Simulation summary

DFT (PBEsol) run on NiSi [Pmmn] finished: volume = 11.3 Å³/atom [expt.: NiSi (Pnma): volume 12.10 Å³/atom (diffraction)]
DFT (PBE) run on MnGa4 [Im-3m, no. 229] finished: maximum site-projected spin moment = 1.228 μ_B [expt.: ordered moment 0.8 μB (cubic PtHg4 type, for Mn, 1.5 K, neutron powder diffraction)]